Calculated properties

Compound & Space group & System & measured & Functional & Remark & Cell volume per atom [Å³/atom] \\
\hline
ScCuOTe & P4/nmm & - & - & PET-OMat-S (machine-learned potential) & - & 17.2 \\
Cd5 S1 Se1 Te3 & R3m, rhombohedral & - & - & optB88-vdW & - & 32.4 \\
As4 Au4 Ge3 Sn1 & P1, triclinic & - & - & SevenNet-l3i5 (machine-learned potential) & - & 23.8 \\
Cl1 F1 K1 & I4/mmm, tetragonal & - & - & DFT (PBEsol) & - & 21.4 \\
SbInS3 & R3c & - & - & PET-OMat-S (machine-learned potential) & - & 25.7 \\
La2Y2TeSe3At4 & Cm & - & - & HSE06+D3(BJ) & - & 35.8 \\
SnO2 & Ibam & at 6 GPa & SnO2 (P42/mnm) at ambient pressure: volume 11.92 Å³/atom (diffraction) & r2SCAN+D3(BJ) & - & 12.8 \\
Ta2VCN2 & Ama2 & - & - & hybrid DFT (HSE06) & - & 10.8 \\
WRu3Si4 & R3 & - & - & hybrid DFT (HSE06) & - & 13.2 \\
GaSiSb & P-3m1 & - & - & hybrid DFT (HSE06) & - & 25.8 \\
Al1 As4 Ga1 In4 P2 & Cm, monoclinic & ε_biax = -0.75% in the (001) plane & - & PET-MAD-S 1.6+D3(BJ) (machine-learned potential) & - & 25.0 \\
Ag1 Co1 Ru1 & I4mm, tetragonal & - & - & DFT (r2SCAN) & - & 14.0 \\
Al1 Bi1 O3 & C2/m, monoclinic & ε_biax = -1% in the (001) plane & - & DFT-LDA & - & 11.7 \\
Te1 Zr1 & P4/nmm, tetragonal & ε_biax = +1.2% in the (001) plane & unstrained Te1 Zr1 (P-6m2): volume 23.68 Å³/atom (diffraction) & r2SCAN+D3(BJ) & - & 25.4 \\
F6 Sc1 Tl1 & R-3, rhombohedral & - & - & DFT (r2SCAN) & doubtful: two programs disagree under PBEsol & 15.3 \\
Al1 Ga1 Se3 & Cc, monoclinic & - & - & r2SCAN+D3(BJ)-ATM & - & 24.9 \\